Sr3Ge2Sb4 (P21/c, monoclinic) | DD-r2SCANH with spin-orbit coupling | calculated band gap: 0.95 eV
SbAsS3 (Pnma, orthorhombic) | HSE06+D3 | calculated band gap: 1.67 eV; vs observed: SbAsS3 (amorphous): optical gap = 1.93 eV (film, 298 K, indirect allowed Tauc fit, as-prepared, optical transmission)
Ruddlesden–Popper Gd2Ti2O5S2 | HSE06 | calculated band gap: 1.98 eV; vs observed: optical gap = 2.1 eV
ThSbTe (P4/nmm, tetragonal) | optB86b-vdW | calculated band gap: 0.00 eV
CaMo2O4 (I-4m2, tetragonal) | r2SCANh | calculated band gap: 1.93 eV
EuGd3S4 (R-3m, rhombohedral) | HSE06 | calculated band gap: 0.00 eV
Ge2As2Se5 (P-3m1, trigonal) | an optimally tuned hybrid with spin-orbit coupling | calculated band gap: 0.55 eV
BaSrAuN (Cmcm, orthorhombic) | r2SCANh | calculated band gap: 0.43 eV
AgInGeSe4 (I-4, tetragonal) | G0W0 with spin-orbit coupling | calculated band gap: 1.93 eV; vs observed: AgInGeSe4 (tetragonal): band gap = 1.58 eV
β-Ga2O3 (C2/m) | DD-RSH-CAM with spin-orbit coupling | calculated band gap: 5.66 eV; vs observed: band gap = 4.9 eV (direct)
MgTe (F-43m) | DD-r2SCANH with spin-orbit coupling | calculated band gap: 3.86 eV; vs observed: band gap = 3.5 eV (quoted in the Experimental column of Table 1)
LuZn3N3 (P63/mmc) | an optimally tuned hybrid with spin-orbit coupling | calculated band gap: 1.50 eV
ZnAl2GeN4 (I-42m, tetragonal) | G0W0 with spin-orbit coupling | calculated band gap: 4.63 eV
Au2SnTe2S (Cmc21) | HSE06 | calculated band gap: 0.15 eV
MgZn2S3 (Cmc21, orthorhombic) | B3LYP | calculated band gap: 3.91 eV
BaCu2SnSe4 (Ama2, orthorhombic) | HSE06 | calculated band gap: 1.54 eV; vs observed: band gap = 1.72 eV (powder)
Ga8O5(BO4)(BO3)3 (Cm, monoclinic) | HSE06 | calculated band gap: 4.82 eV; vs observed: Ga8O5(BO4)(BO3)3 (C2/m): band gap = 4.46 eV (powder, hydrothermal synthesis)
RbScO2 (R-3m, rhombohedral) | HSE06 | calculated band gap: 4.92 eV
Sr3SbN (P63/mmc, hexagonal) | r2SCAN+rVV10 | calculated band gap: 1.09 eV; vs observed: Sr3SbN (Pm-3m): band gap = 1.15 eV (powder, diffuse reflectance)
Ba2LuSbO6 (Fm-3m, cubic) | r2SCAN0 | calculated band gap: 6.99 eV
AgGaTeS (Cc, monoclinic) | HSE06 | calculated band gap: 1.58 eV
kyanite (Al2SiO5) | HSE06 | calculated band gap: 7.70 eV; vs observed: band gap = 9.4 eV (kyanite, 300 K, normal-incidence specular reflectance)
AlAsO3 (R-3, rhombohedral) | r2SCAN | calculated band gap: 4.40 eV
TiMoN2 (R-3m, rhombohedral) | HSE06 | calculated band gap: 0.00 eV